DFT results

Within PBEsol, a slab model of the (110) surface of Fe2Ge (about 11 Å thick, with Ru for the outermost Fe) is found to have a calculated band gap of 0.00 eV.
Within HSE06, a slab model of the (110) surface of BiTaTi2 (about 12 Å thick, with As for the outermost Bi) is found to have a calculated band gap of 0.00 eV.
Within r2SCAN, a slab model of the (100) surface of In3MgBa (about 7 Å thick) is found to have a calculated band gap of 0.00 eV.
the monoclinic CdSbO2Cl(110) surface (P21/m) (9.9 Å film) was studied in LDA, where its calculated band gap equals 2.37 eV.
the tetragonal Cu3Ag2(101) surface (P4/mmm) (8.3 Å film) was studied in HSE06, where its calculated band gap equals 0.00 eV.
Within HSE12s, the (100) surface of Ir3Co (Imm2) (5.4 Å film) is found to have a calculated band gap of 0.00 eV.
Within DD-r2SCANH, Ba3SbClBr2 (P4/mmm) is found to have a calculated band gap of 2.10 eV.
Within rVV10, a 2D form of rhombohedral AsP (R-3m) (2 layers) is found to have a calculated band gap of 1.00 eV. In experiments on bulk P0.5As0.5 (alloy, Cmce), the band gap is 0.26 eV (absorption edge from polarised infrared reflection).
Within HSE06, orthorhombic Lu2CsBr7 (Cmmm) is found to have a calculated band gap of 4.34 eV.
the monoclinic NiPt2Y3(100) surface (P21/m) (10.9 Å film) was studied in r2SCAN, where its calculated band gap equals 0.00 eV.
the monoclinic GaPd2Ca2(100) surface (C2/c) (14.3 Å film) was studied in PBEsol, where its calculated band gap equals 0.00 eV.
Within HSE06, the (010) surface of CaHOAt (C2/m) (8.3 Å film) is found to have a calculated band gap of 4.25 eV.
cubic In2Ir (Fm-3m) was studied in HSE06, where its calculated band gap equals 0.00 eV.
the orthorhombic Cr2W3V3(010) surface (Immm) (6.4 Å film) was studied in GAM, where its calculated band gap equals 0.00 eV.
Within PBEsol, the tetragonal Al2Pt3Nb(101) surface (P4/mmm) (8.2 Å film) is found to have a calculated band gap of 0.00 eV.
the tetragonal Fr4OCl2(100) surface (I4/mmm) (8.7 Å film) was studied in HSE06, where its calculated band gap equals 1.05 eV.
Within PBEsol, tetragonal InAlGa2Ru8Sc4 (I4/mmm) is found to have a calculated band gap of 0.00 eV.
Within HSE06, a slab model of the (110) surface of AlZr3N (about 10 Å thick, with Ga for the outermost Al) is found to have a calculated band gap of 0.00 eV.
the monoclinic HfCu2S2Se(001) surface (C2/m) (13.3 Å film) was studied in r2SCAN, where its calculated band gap equals 0.79 eV.
orthorhombic GaZn2NO2 (Cmc21) was studied in HSE06, where its calculated band gap equals 2.60 eV.
Within vdW-DF, the rhombohedral PdIr2Fe(11-20) surface (R-3m) (4.0 Å film) is found to have a calculated band gap of 0.00 eV.
Within r2SCAN, the orthorhombic NpSi(001) surface (Cmcm) (13.6 Å film) is found to have a calculated band gap of 0.00 eV.
Mg2Cd2Se3Te (R3m) was studied in PBEsol, where its calculated band gap equals 0.52 eV.
the orthorhombic SnAu(001) surface (Pnma) (11.1 Å film) was studied in HSE06, where its calculated band gap equals 0.00 eV. Experimentally, bulk SnAu (B8_1, P63/mmc) has a band gap of 0 eV (a metal, no gap).
Within HSE06, the rhombohedral Cu2CaSi(11-20) surface (R-3m) (6.1 Å film) is found to have a calculated band gap of 0.00 eV.
Within HSE06, monoclinic Zn3MgSi4N8 (C2) is found to have a calculated band gap of 4.54 eV.
Within PBEsol, tetragonal InBa2O3Cl (P4/nmm) is found to have a calculated band gap of 2.13 eV.
Within r2SCAN+SOC, the rhombohedral PdIr2Y4(0001) surface (R-3m) (15.6 Å film) is found to have a calculated band gap of 0.00 eV.
Within TM, the rhombohedral Ta3C2(10-11) surface (R-3c) (9.0 Å film) is found to have a calculated band gap of 0.00 eV.
the tetragonal Cu2NiFe(110) surface (P4mm) (3.5 Å film) was studied in r2SCAN, where its calculated band gap equals 0.00 eV.
Within LDA, the (110) surface of Hf2MnIn (P4/mmm) (4.4 Å film) is found to have a calculated band gap of 0.00 eV.
Within PBEsol, the (11-20) surface of InAl3P2As2 (R3m) (4.0 Å film) is found to have a calculated band gap of 1.92 eV.